[DFT (PBE)] Pb3ZrTi2O9 (space group Pm), +0.8% biaxial strain in the (010) plane (remark: doubtful): electron band mass = 1.22 m₀
[DFT (r2SCAN)] monoclinic Na6O8PbW (space group P2, No. 3) (remark: doubtful: it includes the strain energy of another functional's geometry): formation energy from the elements = -1.9 eV atom⁻¹
[DFT (r2SCAN)] hexagonal MoN2V (space group P63/mmc, No. 194): N(E) within ~0.2 eV of EF = 0.408 states/eV per atom
[GFN1-xTB (tight binding)] orthorhombic GeO8Ti3 (space group Cmmm, No. 65), +2.4% biaxial strain in the (010) plane, other dimensions held: hole effective mass mh* harmonically averaged over directions = 0.988 m₀, ΔE vs. the undeformed cell = 13.76 meV/atom, average in-plane stress (tensile positive) = 9.320 GPa
[r2SCAN+rVV10] O1-NiO2 (space group P-3m1), -1.5% biaxial strain in the (0001) plane: minimum optical phonon frequency ω_min at the Γ point (imaginary modes negative) = 541.9 cm^-1
[PET-OMat-S+D3(BJ) (machine-learned potential)] rutile-type zirconium(IV) oxide, -2.25% biaxial strain in the (001) plane: average volume per atom = 13 Å3/atom; vs expt.: unstrained ZrO2 (P21/c): volume = 11.70 Å³/atom (diffraction)
[DFT (PBE)] Na2GeO3 (space group Cmc21), +0.75% biaxial strain in the (001) plane: calculated VBM–CBM gap = 2.8 eV
[DFT (PBE)] hcp cobalt metal, -4.5% biaxial strain in the (0001) plane, other dimensions held: N(E) within ~0.2 eV of EF = 0.876 states/eV per atom, Fermi-surface average of vF = 3.500 10⁵ m/s, spin polarization near the Fermi level = -62.78 %, largest single-site spin moment (m_max) = 1.544 μB, ΔE vs. the undeformed cell = 87.92 meV/atom, average in-plane stress (tensile positive) = -32.56 GPa; vs expt.: unstrained Co (P63/mmc): ordered moment = 1.71 μB (powder, for Co)
[DFT (PBEsol)] rhombohedral GaLuO3 (space group R3c, No. 161) (remark: doubtful): hole effective mass mh* harmonically averaged over directions = 4.717 m₀
[DFT (PBE)] NiCu2Al3 (space group Fmm2) (remark: doubtful: it includes the strain energy of another functional's geometry): formation energy from the elements = -0.1 eV atom⁻¹
[hybrid DFT (HSE06)] Zr2P2ClBr, sheet, +2% biaxial strain in its plane (remark: doubtful: the step to a band edge, which was taken from another method's bands, may not hold here): electron affinity (EA) = 3.6 eV
[SevenNet-l3i5 (machine-learned potential)] orthorhombic BaCaHf2O6 (space group Amm2, No. 38) (remark: without LO-TO splitting): highest phonon wavenumber at q = 0 (without LO–TO splitting) = 769 cm^-1
[DFT (PBE)] MnPb (space group P213) (remark: not the ground state): net magnetization = 1.8 μB per atom
[SCAN] orthorhombic CoPW (space group Pnma, No. 62), +3.6% shear strain between [010] and [001]: N(E) within ~0.4 eV of EF = 0.517 states/eV per atom
[SevenNet-0 (machine-learned potential)] monoclinic AlN8Sc7 (space group C2/m, No. 12), -1.2% uniaxial strain along [100]: average volume per atom = 11 Å3/atom
[DFT (LDA)] cubic HfO6Pb2Ti (space group Fm-3m, No. 225) (remark: doubtful: it includes the strain energy of another functional's geometry): formation energy from the elements = -2.8 eV atom⁻¹
[DFT (PBE)] orthorhombic Ge2O6Zr (space group C222, No. 21): average volume per atom = 20 Å3/atom
[DFT (PBEsol)] cubic AuCr4InS8 (space group F-43m, No. 216), spins ferromagnetic: formation energy from the elements = -0.6 eV atom⁻¹
[DFT (PBEsol)] tetragonal Se2Sr (space group I4/mmm, No. 139): electron band mass = 0.37 m₀
[PET-OMAD-S (machine-learned potential)] orthorhombic F2O4TeZr (space group Pmmm, No. 47): average volume per atom = 17 Å3/atom
[DFT (PBE)] rhombohedral Al2GaLuO6 (space group R3, No. 146): compression modulus = 179 GPa
[DFT (LDA)] hexagonal MoN2Zr (space group P-6m2, No. 187), -0.5% biaxial strain in the (0001) plane: calculated VBM–CBM gap = 0.0 eV
[MS2] Fe3Sn (space group Fm-3m) (remark: doubtful: it includes the strain energy of another functional's geometry): formation energy from the elements = 0.0 eV atom⁻¹
[rev-vdW-DF2] WMoTe4 (space group P-6m2), at 1.5 GPa (remark: doubtful): hole effective mass mh* harmonically averaged over directions = 1.386 m₀
[DFT (PBEsol)] hexagonal N2NbV (space group P-6, No. 174), -3% biaxial strain in the (0001) plane: calculated VBM–CBM gap = 0.0 eV
[SevenNet-l3i5 (machine-learned potential)] rhombohedral NNa2NbO6 (space group R32, No. 155), at 2.5 GPa: average volume per atom = 14 Å3/atom
[DFT (LDA)] orthorhombic GeS (space group Pnma), +2% biaxial strain in the (100) plane: calculated direct gap Eg,dir = 1.380 eV; vs expt.: unstrained GeS (Pnma): smallest direct gap = 1.7 eV (single crystal, 20 K, photoreflectance)
[PBE+U] cubic InLi2Tm (space group Fm-3m, No. 225) (remark: doubtful: the cell isn't fully relaxed): N(E) within ~0.2 eV of EF = 2.364 states/eV per atom, Fermi-surface average of vF = 0.967 10⁵ m/s, spin polarization near the Fermi level = -83.23 %, largest single-site spin moment (m_max) = 1.383 μB
[DFT (PBEsol)] GeSb2Se4, two-dimensional crystal (remark: doubtful): ionization potential (IP) = 4.8 eV
[DFT (PBEsol)] monoclinic Ge3Si7VW4 (space group Cm, No. 8): minimum first-shell distance around W = 2.575 Å, longest W–X distance (X = first-shell neighbor) = 2.757 Å
[BLYP+D3(BJ)] orthorhombic diantimony triselenide (space group Pnma, No. 62): calculated VBM–CBM gap = 0.9 eV; vs expt.: band gap = 1.2 eV (300 K)
[PBE+D3(BJ)] monoclinic BiSbTe3 (space group P21/m, No. 11): average volume per atom = 33 Å3/atom